Calculations on Sc substituting for In in InAl3N4 (Pm) (1 in 4) with HSE06 hybrid DFT yield a calculated widest gap near the Fermi level of 3.819 eV and a calculated gap between filled and empty levels of 3.819 eV.

With DFT-LDA, we obtain for MgZn2O3 (Cm) a calculated widest gap near the Fermi level of 1.476 eV and a calculated gap between filled and empty levels of 1.476 eV. In experiments on MgZn2O3 (alloy, P63mc), the band gap is 3.99 eV (film, optical transmission).

Calculations on the (001) surface of TaSi2 (Fddd) (13.0 Å film) with DFT (PBEsol) (remark: doubtful: it includes the strain energy of another functional's geometry) yield a surface energy of 2.51 J/m².

With MACE-MPA-0 (machine-learned potential), we obtain for As(Te) in KBiTe2 (R-3m) (1-in-14 doping, with -0.8% equibiaxial strain parallel to (0001)) a substitution energy of 1.17 eV.

With HSE06@PBE, we obtain for a sheet of ordered Sn0.5Ge0.5S a calculated widest gap near the Fermi level of 1.554 eV and a calculated gap between filled and empty levels of 1.554 eV.

Calculations on a sheet of GeSb2Se4 with vdW-DF-C09 (remark: doubtful) yield an electron affinity of 4.86 eV.

Calculations on Al(Ge) (site 2 of 2) in Ge2SiN4 (P2_1/m) (1 out of 8) with PBEsol+D3(BJ) (remark: doubtful: it includes the strain energy of another functional's geometry) yield a substitution energy of -1.23 eV.

With PBEsol+D3(BJ), we obtain for AlGa3P4 (P-43m) a highest zone-centre vibration of the computed cell of 442.7 cm⁻¹ and an energy of mixing from AlP and GaP in the F-43m structure of 2.059 meV/atom.

Calculations on Cl substituting for O in ThO2 (I4/mmm) (under -2% of biaxial strain in the (001) plane, 1 in 16) with r2SCAN+D3(BJ)-ATM yield a net spin moment of the cell of 1 μB and a largest spin moment on one atom of 0.040 μB.

Calculations on a (10-10)-oriented LiMg2 surface (P-3m1) (10.9 Å slab) with DFT (PBEsol) yield a surface energy of 0.66 J/m².

With DFT (PBE), we obtain for a (010) film of TiAl2 (about 12 Å thick, with Co for the outermost Al) a work function of 3.24 eV.

With DFT-LDA, we obtain for a (11-20)-oriented hcp Y surface (3.6 Å slab) (remark: doubtful: it includes the strain energy of another functional's geometry) a surface energy of 1.29 J/m².